First-principles data

Formula, Space group, Method, Remark, Result, lab value
Fe2Ni9Sb, "P4/mmm, no. 123", r2SCAN, the magnetic order is undecided, largest atomic moment 3.23 μB; magnetisation 0.00 T; size of the spin polarisation at Fermi level 0.00 %; lead of parallel spins over the best other order -2 meV per magnetic atom, -
Fe2SnS4, "Pnma, no. 62", r2SCAN, -, largest atomic moment 3.40 μB; magnetisation 0.00 T; lead of parallel spins over the best other order -74 meV per magnetic atom, -
NpRu6Al5, "Cmmm, no. 65", r2SCAN, -, largest atomic moment 2.13 μB; magnetisation 0.10 T; size of the spin polarisation at Fermi level 12 %; lead of parallel spins over the best other order 10 meV per magnetic atom, -
CuNi9O10, "P-1, no. 2", r2SCAN+U, -, largest atomic moment 1.66 μB; magnetisation 0.06 T, -
NiAs-type TiSb, -, r2SCAN+rVV10, the magnetic order is undecided, largest atomic moment 0.30 μB; magnetisation 0.00 T; size of the spin polarisation at Fermi level 0.00 %; lead of parallel spins over the best other order -2 meV per magnetic atom, -
MoO(PO4), "P4/n, no. 85", r2SCAN+rVV10, -, largest atomic moment 0.40 μB; magnetisation 0.00 T; lead of parallel spins over the best other order -1 meV per magnetic atom, -
Ag2MnSiSe4, Pc, r2SCAN, -, largest atomic moment 4.28 μB; magnetisation 0.00 T; lead of parallel spins over the best other order -7 meV per magnetic atom, -
Sc2Fe3Ir, "R-3m, no. 166", r2SCAN, -, largest atomic moment 2.75 μB; magnetisation 0.84 T; size of the spin polarisation at Fermi level 29 %; lead of parallel spins over the best other order 176 meV per magnetic atom, -
La3Re2O10, C2/m, r2SCAN, the magnetic order is undecided, largest atomic moment 0.17 μB; magnetisation 0.06 T; lead of parallel spins over the best other order -1 meV per magnetic atom, -
Ti2NbO6, "P-31m, no. 162", r2SCAN+rVV10, -, largest atomic moment 0.25 μB; magnetisation 0.12 T; size of the spin polarisation at Fermi level 90 %; lead of parallel spins over the best other order 10 meV per magnetic atom, -
Mn4Fe2Ga3, "P-3m1, no. 164", r2SCAN, -, largest atomic moment 3.48 μB; magnetisation 1.80 T; size of the spin polarisation at Fermi level 35 %; lead of parallel spins over the best other order 20 meV per magnetic atom, -
SrBiMnFeO6, "R3, no. 146", r2SCAN+U, -, largest atomic moment 3.93 μB; magnetisation 0.80 T; lead of parallel spins over the best other order 7 meV per magnetic atom, -
Mn2Pt5Ge, Pbam, r2SCAN+rVV10, -, largest atomic moment 4.13 μB; magnetisation 0.00 T; size of the spin polarisation at Fermi level 0.00 %; lead of parallel spins over the best other order -45 meV per magnetic atom, -
Heusler Co2MnSn, -, r2SCAN, -, largest atomic moment 3.41 μB; magnetisation 1.15 T; size of the spin polarisation at Fermi level 29 %; lead of parallel spins over the best other order 100 meV per magnetic atom, "ordered moment = 4 μB (L2_1, for Mn); Co2MnSn (Fm-3m): saturation magnetisation = 0.993 T (298 K, effective magnetisation, includes small anisotropy contribution; 100 nm film, ferromagnetic resonance)"
Co5Ni4, "I4/mmm, no. 139", r2SCAN, -, largest atomic moment 1.98 μB; magnetisation 1.45 T; size of the spin polarisation at Fermi level 70 %; lead of parallel spins over the best other order 107 meV per magnetic atom, -
Ni37O40, "I4/mmm, no. 139", r2SCAN+U, -, largest atomic moment 1.66 μB; magnetisation 0.00 T; lead of parallel spins over the best other order -104 meV per magnetic atom, -
Tc8Co, "I4/mmm, no. 139", r2SCAN, -, largest atomic moment 2.02 μB; magnetisation 0.19 T; size of the spin polarisation at Fermi level 17 %; lead of parallel spins over the best other order 17 meV per magnetic atom, -
TiP3O9, "Cc, no. 9", r2SCAN, the magnetic order is undecided, largest atomic moment 0.73 μB; magnetisation 0.07 T; lead of parallel spins over the best other order 0.0 meV per magnetic atom, -
Ba2LaWO6, "P4/mnc, no. 128", r2SCAN, the magnetic order is undecided, largest atomic moment 0.32 μB; magnetisation 0.00 T; lead of parallel spins over the best other order 0.0 meV per magnetic atom, -
Fe3Co7, P4/mmm, r2SCAN, -, largest atomic moment 3.06 μB; magnetisation 2.27 T; size of the spin polarisation at Fermi level 50 %; lead of parallel spins over the best other order 122 meV per magnetic atom, Fe3Co7 (Im-3m): saturation magnetisation = 1.933 T (298 K)
Fe6Ga2B, "P-62m, no. 189", r2SCAN, -, largest atomic moment 2.71 μB; magnetisation 1.68 T; size of the spin polarisation at Fermi level 71 %; lead of parallel spins over the best other order 42 meV per magnetic atom, -
CuMnVO4, "Cmcm, no. 63", r2SCAN+U, -, largest atomic moment 4.21 μB; magnetisation 0.00 T; lead of parallel spins over the best other order -7 meV per magnetic atom, -
Fe2GeO4, "Fd-3m, no. 227", r2SCAN, -, largest atomic moment 3.48 μB; magnetisation 1.27 T; lead of parallel spins over the best other order 5 meV per magnetic atom, "ordered moment = 4.05 μB (for Fe, 1.8 K, neutron powder diffraction)"
Mn(BF4)F, "C2/c, no. 15", r2SCAN+U, -, largest atomic moment 4.12 μB; magnetisation 0.00 T; lead of parallel spins over the best other order -10 meV per magnetic atom, -